First-principles data

Crystal & Space group & Case & Theory & Remark & Result & experimental value \\
\hline
tetragonal InLaN$_2$ & P4/mmm & on the lattice of LaYN2 & DFT (PBEsol) & - & theoretical band gap E$_g$ 0.00 eV & - \\
tetragonal CoPtFe$_6$ & P4/mmm & +1.5% biaxial strain in the (110) plane & DFT (PBE) & - & net magnetization 2.31 Bohr magnetons per atom & - \\
monoclinic ordered NiGe$_{0.375}$Si$_{0.625}$ & Pm & -2.25% biaxial strain in the (001) plane, other dimensions held & DFT (PBEsol) & - & avg. NN distance r$_{NN}$ 2.257 Å; shortest center-to-vertex distance in the Si coordination polyhedron 2.234 Å; distance from silicon to the furthest atom in its first coordination sphere 2.655 Å & - \\
zinc blende indium nitride & - & - & DFT (PBEsol) & without LO-TO splitting & highest phonon wavenumber at q = 0 (without LO–TO splitting) 451 cm^-1 & InN (F-43m): highest zone-centre phonon = 457 cm⁻¹ (film, Raman scattering) \\